Calculated properties

Compound & Symmetry & Theory & Result & expt. \\
\hline
SbAsTeSe$_2$ & P2$_1$/c & HSE06+D3 & computed E$_{gap}$ 1.01 eV & - \\
La$_4$Cu$_2$Te$_3$ (1 1 3) & C2/m & DFT-PBEsol & surface energy γ 0.65 J/m^2 & - \\
UO2(SO4) & P-1 & r2SCAN+rVV10 & density 5.16 g/cm³; E$_{hull}$ (compound itself excluded from the hull) 26 meV per atom; cohesive energy E$_c$ 5.63 eV per atom & UO2(SO4) (phase not stated): density = 5.24 g/cm³ \\
InGaO$_3$ II & - & DFT-r2SCAN & density 6.69 g/cm³; E$_{hull}$ (compound itself excluded from the hull) -2 meV per atom; cohesive energy E$_c$ 4.69 eV per atom & - \\
Ta$_4$GaC$_3$ & P6$_3$/mmc & DFT-r2SCAN & density 13.58 g/cm³; E$_{hull}$ (compound itself excluded from the hull) -8 meV per atom; cohesive energy E$_c$ 7.85 eV per atom; N(E$_F$) 0.30 per eV per atom & - \\
cubic BaSnO$_3$ & - & r2SCAN+rVV10 & magnetization M 0.00 μB per atom & - \\
GeSi$_{19}$C$_{20}$ & P3m1 & r2SCAN+rVV10 & compression modulus 228 GPa & - \\
Zr2TiSi & P42/n & DFT-r2SCAN & atomic volume 19.5 Å³ per atom & - \\
BaFe$_2$Se$_3$ & Pm & DFT-HSE06 & computed E$_{gap}$ 1.97 eV & BaFe2Se3 (Pnma): band gap = 0.25 eV (single crystal, 300 K, optical conductivity onset from reflectivity) \\
LiCu$_2$Mg$_2$Be$_2$Al$_3$S$_{10}$ & P2$_1$ & DFT-r2SCAN & electron DOS mass 0.42 m₀; DOS effective mass m$_d$* for holes 5.70 m₀; smallest vertical gap to the next band up among states near the conduction band edge 0.12 eV; m*$_e$ along the lightest axis 0.36 m₀; electron effective mass in the heaviest direction 0.52 m₀; abs(E$_c$↑ − E$_c$↓) 0.00 eV & - \\
Na$_2$Ba$_3$Sr$_3$Ca$_2$B$_6$N$_{12}$ & P-1 & DFT-HSE06 & computed minimum direct energy gap 3.40 eV; computed band gap with SOC 3.39 eV; density 3.85 g/cm³; E$_{hull}$ (compound itself excluded from the hull) 11 meV per atom & - \\
PtAl & P6$_3$/mmc & DFT-r2SCAN & computed E$_{gap}$ 0.00 eV & PtAl (cubic chiral B20 (FeSi type), P213): band gap = 0 eV (metallic, no gap) \\